Computed values

In the lab, C7H7BrN2S (P-1) at ambient pressure shows a volume of 11.90 Å³/atom (100 K, diffraction). C7H7BrN2S [P-1] (at 1 GPa) was studied in rVV10, where its volume per atom equals 11 Å3/atom.
Ag3InAl2Se6 [I-42d] was studied in GGA-PBEsol, where its volume per atom equals 25 Å3/atom.